Calculated properties

Q: What does DFT (r2SCAN) give for cubic ordered Mg0.75Cd0.25S [P-43m]?
A: The electronic dielectric permittivity εel (r2SCAN meta-GGA) is 4.13.

Q: What does DFT (r2SCAN) give for half-Heusler lithium zinc arsenide?
A: The net magnetic moment μ is 0.0 Bohr magnetons per atom.

Task: estimate the DFT (r2SCAN) result for monoclinic O2TeTm2 [C2/c] (remark: 4f moments left out).
Answer: net magnetic moment μ 0.0 Bohr magnetons per atom

Task: estimate the PBE0 result for tetragonal Cl15Li31MnO8S [P4mm].
Answer: volumetric mass density 2.14 g/cm³ and formation energy with respect to competing phases 32 meV/atom

Task: estimate the DFT (PBEsol) result for orthorhombic Co3Ge2 [Pnma].
Answer: K0 205 GPa

Q: What does r2SCANh give for triclinic AgMg23O48TcW7 [P1]?
A: The theoretical fundamental gap including spin–orbit effects is 1.63 eV and the formation energy with respect to competing phases is 80 meV/atom.

Task: estimate the r2SCAN+rVV10 result for monoclinic SbTe2 [C2/m].
Answer: V/N 34 Å^3/atom

Task: estimate the r2SCAN+U+rVV10 result for monoclinic CrLiNi4O6 [C2/m].
Answer: theoretical direct gap Eg^dir 3.27 eV

Task: estimate the DFT (r2SCAN) result for tetragonal GeHf3O12Si2 [I4_1/a].
Answer: formation energy from the elements -3.2 eV/atom

Task: estimate the hybrid DFT (HSE06) result for monoclinic ordered In0.2Al0.8N [Cc].
Answer: formation energy from the elements -1.2 eV/atom

Task: estimate the DFT (r2SCAN) result for the (010) surface of Hf2(CN2)N2 [Immm].
Answer: surface energy γ 0.9 J m-2

Task: estimate the DFT (r2SCAN) result for trigonal Be24C9N4 [P-3m1].
Answer: formation energy from the elements -0.5 eV/atom

Q: What does hybrid DFT (HSE06) give for triclinic Ca5Ge4O16Zn3 [P-1]?
A: The theoretical direct gap Eg^dir is 4.61 eV and the theoretical fundamental gap including spin–orbit effects is 4.61 eV.

Q: What does DFT (r2SCAN) give for YFe2B2 [I4/mmm] (remark: the magnetic order is undecided)?
A: The maximum atomic magnetic moment μ_max is 1.71 μB, the magnetization is 0.58 T, the absolute spin polarisation at the Fermi level is 3 % and the FM stabilisation energy against the most favourable competing order is 1 meV per magnetic atom.

Q: What does DFT (r2SCAN) give for the (211) surface of Hf2WSi2 [P4/mbm]?
A: The surface energy γ is 2.3 J m-2.

Q: What does DFT (r2SCAN) give for trigonal Cr2MgN3 [P-3m1]?
A: The maximum atomic magnetic moment μ_max is 2.04 μB, the magnetization is 0.00 T, the absolute spin polarisation at the Fermi level is 0.00 % and the FM stabilisation energy against the most favourable competing order is -46 meV per magnetic atom.

Task: estimate the r2SCAN+rVV10 result for rhombohedral tantalum(IV) selenide [R-3m].
Answer: formation energy from the elements -0.9 eV/atom

Task: estimate the DFT (r2SCAN) result for monoclinic HN5Th4 [P2/m].
Answer: theoretical direct gap Eg^dir 2.22 eV

Task: estimate the DFT (r2SCAN) result for rhombohedral Ba4IrO6 [R-3c].
Answer: shear modulus G 38 GPa and elastic modulus (E) 100 GPa

Task: estimate the r2SCAN+U+rVV10 result for orthorhombic lithium nickel phosphate [Cmcm].
Answer: maximum atomic magnetic moment μ_max 1.73 μB, magnetization 0.00 T and FM stabilisation energy against the most favourable competing order -7 meV per magnetic atom
When LiNiPO4 (olivine, Pnma) is measured, the ordered moment is 2.2 μB (for Ni).

Task: estimate the r2SCAN+rVV10 result for Ta3NbS6 [P6322].
Answer: theoretical direct gap Eg^dir 0.45 eV

Task: estimate the an optimally tuned hybrid (PBE-based) result for rhombohedral BrH2Sc [R-3m].
Answer: optimally tuned short-range exact-exchange fraction 26.5 % and Wannier spread Ω of the orbital used for tuning 1.72 Å²

Q: What does r2SCAN+rVV10 give for SnSiF6 [C2/c]?
A: The K0 is 36 GPa.

Q: What does hybrid DFT (HSE06) give for rhombohedral As7Ga13P7Sb [R3]?
A: The V/N is 22 Å^3/atom.

Task: estimate the DFT (r2SCAN) result for the rhombohedral zirconium monotelluride(0001) surface [R-3m].
Answer: electron work function 4.9 eV

Q: What does hybrid DFT (HSE06) give for CaGaTaO5 [C2/c]?
A: The static dielectric constant is 28.

Q: What does DFT (r2SCAN) give for cubic spinel zinc orthogermanate?
A: The V/N is 10 Å^3/atom.
When Zn2GeO4 (R-3) is measured, the volume is 13.41 Å³/atom (diffraction).

Task: estimate the DFT (r2SCAN) result for the tetragonal CuGa5Ti2(112) surface [P4/mmm].
Answer: r²SCAN adsorption energy E_ads of molecularly adsorbed H2 -0.48 eV

Task: estimate the r2SCAN+rVV10 result for GaAlTe3 [Cc].
Answer: V/N 32 Å^3/atom

Q: What does the study of a defect (r2SCAN+rVV10, against HSE06's band edges) give for interstitial H in AlSiAs4Te3 [P-3]?
A: The formation energy of the defect with the Fermi level at mid-gap, under growth conditions that favour it is 1.24 eV.

Q: What does DFT (r2SCAN) give for rhombohedral O4PaSm [R-3m]?
A: The volumetric mass density is 9.17 g/cm³ and the formation energy with respect to competing phases is -133 meV/atom.

Q: What does DFT (r2SCAN) give for tetragonal O6Pt2Zn [P4_2/mnm]?
A: The volumetric mass density is 9.48 g/cm³, the cohesive energy is 4.06 eV/atom and the D(EF) is 0.222 per eV per atom.